Calculated properties

| Compound | Symmetry | Case | Functional | Work function [eV] | measured |
|---|---|---|---|---|---|
| Nb2C | - | (10-10) film, about 8 Å thick, with Ta for the outermost Nb | DFT (r2SCAN) | 3.68 | - |
| monoclinic WMoN (110) surface | #10 | d_slab = 9.9 Å | DFT (PBE) | 4.07 | - |
| B1 hafnium mononitride (001) surface | - | d_slab = 18.0 Å | DFT (r2SCAN) | 2.08 | HfN (Fm-3m): work function = 3.7 eV |
| WC-type niobium mononitride (11-20) surface | - | d_slab = 8.8 Å | DFT (PBEsol) | 4.15 | NbN (phase not stated): work function = 3.92 eV |
| tetragonal Co2NiAl (100) surface | #139 | d_slab = 5.3 Å | DFT (PBE) | 4.53 | - |
| cubic tantalum monoboride (001) surface | #225 | d_slab = 18.4 Å | DFT (PBE) | 4.81 | TaB (Cmcm): work function = 2.89 eV |
| Al2Cu | C2/m | (001) surface, 4.5 Å film | DFT (PBEsol) | 4.65 | - |
| Co3Cu | I4/mmm | (100) surface, 7.0 Å film | revPBE | 3.94 | - |
| C54-titanium disilicide (001) surface | - | d_slab = 10.7 Å | DFT (r2SCAN) | 3.73 | TiSi2 (Fddd): work function = 4 eV |
| zinc-blende BP | F-43m | (110) surface, 4.8 Å film | DFT (PBE) | 5.64 | - |
| orthorhombic TiTaAl4 (010) surface | #38 | d_slab = 5.8 Å | DFT (LDA) | 4.52 | - |
| orthorhombic ZrTiNbN3 (010) surface | #44 | d_slab = 4.4 Å | rev-vdW-DF2 | 3.01 | - |
| orthorhombic HfTi3N2 (010) surface | #38 | d_slab = 7.0 Å | DFT (PBE) | 3.57 | - |
| MoP | P-6m2 | (11-20) surface, 4.8 Å film | DFT (PBEsol) | 4.81 | - |
| hexagonal In2Bi (11-20) surface | #187 | d_slab = 8.1 Å | DFT (PBE) | 3.53 | - |
| PdNiSi2 | Pmn21 | (100) surface, 10.2 Å film | DFT (r2SCAN) | 4.72 | - |
| monoclinic Pd2GeSi (001) surface | #11 | d_slab = 18.9 Å | DFT (LDA) | 4.74 | - |
| Zr3Ti2C5 | C2/m | (010) surface, 9.2 Å film | PW91 | 4.04 | - |
| ZrNi | - | (001) slab, ~8 Å thick | revPBE | 3.77 | - |
| InAg3 | I4/mmm | (100) surface, 8.4 Å film | PBE+D4 | 4.18 | - |
| 2H-niobium disulphide | #194 | two-dimensional crystal, number of layers: 3 | rSCAN | 6.29 | - |
| tetragonal SrCu2Sb2 (100) surface | #129 | d_slab = 4.5 Å | DFT (PBEsol) | 3.90 | - |
| LuNi2B2C | I4/mmm | (100) surface, 3.4 Å film | DFT (PBE) | 4.27 | - |
| cubic palladium (111) surface | #225 | d_slab = 6.7 Å | DFT (PBE) | 5.21 | work function = 5.67 eV ((111) face, from a review of measurements) |